Calculated properties

Compound & Space group & System & Method & Remark & Result & measured \\
\hline
Al2NP & P3m1, No. 156 & - & PBE & - & softest optical mode frequency at q = 0 (negative if unstable) 149.4 cm^-1 & - \\
cubic BAs & F-43m & +0.75% biaxial strain in the (001) plane & GW (G0W0@PBEsol) & - & computed E_gap 1.59 eV & unstrained BAs (cubic, F-43m): band gap = 1.81 eV \\
MoTiTaP3 & P3m1, No. 156 & - & PBEsol & - & mass per unit volume 7.813 g cm⁻³; nearest-neighbor distance averaged over all atoms 2.464 Å; cell length a 3.228 Å; unit-cell edge length c 9.836 Å; mean bond length between the Ti site and its 6 nearest neighbours 2.490 Å & - \\
Ti2HfCN2 & P-3m1, No. 164 & - & r²SCAN & - & N(E) within ~0.2 eV of EF 0.319 states/eV per atom; VRH shear modulus G 185.3 GPa; Hill Young's modulus EH 447.1 GPa; elastic constant C11 491.0 GPa; elastic constant C12 115.6 GPa; elastic constant C13 146.5 GPa & - \\
WMoCSi & Pmm2 & - & PET-OMat-S (machine-learned potential) & - & softest optical mode frequency at q = 0 (negative if unstable) 130.7 cm^-1 & - \\
wurtzite MgS & P63mc & - & HSE06@PBE & - & computed E_gap 4.49 eV & - \\
zinc-blende BeS & F-43m, No. 216 & - & PET-MAD-S 1.6 (machine-learned potential) & - & volume per atom 14.4 Å3/atom & - \\
Pb3Se2Te & P-3m1, No. 164 & - & PBEsol & - & elastic constant C33 71.69 GPa; elastic constant C44 46.92 GPa; ν (Hill average) 0.259; polycrystalline P-wave velocity 3.264 km s⁻¹; polycrystalline shear wave velocity 1.862 km s⁻¹; Debye temperature from elastic constants 198.3 K & - \\
BiMgTl & P4/nmm, No. 129 & - & MS2 & doubtful: the gap is so narrow that the bands may be crossed or inverted & computed E_gap 0.04 eV & - \\
ZnSe & - & -1.5% isotropic strain within the (001) plane & PET-MAD-S 1.6 (machine-learned potential) & - & volume per atom 22.4 Å3/atom & unstrained ZnSe (F-43m): volume = 22.76 Å³/atom (diffraction) \\
TaSiC2 & R-3m, No. 166 & - & r²SCAN & - & N(E) within ~0.2 eV of EF 0.242 states/eV per atom; average electron speed at the Fermi level 7.005 10⁵ m/s; orientationally averaged unscreened plasma frequency 5.885 eV; ωp (basal plane) 5.636 eV; c-axis Drude plasma frequency 6.353 eV; directionally averaged resistivity–mean free path product 10.68 10⁻¹⁶ Ω m² & - \\
Pt2Si & I4/mmm & - & PBEsol & - & softest optical mode frequency at q = 0 (negative if unstable) 136.6 cm^-1; e-ph resistivity at 300 K (I ∥ ab) 4.698 uOhm cm; c-axis electron-phonon resistivity at 300 K 3.502 uOhm cm; electron-phonon coupling parameter 0.262; conduction-electron mean free path at 300 K 35.88 nm & Pt2Si (I4/mmm): resistivity = 35.2 μΩ cm (film, 295 K, four-point probe) \\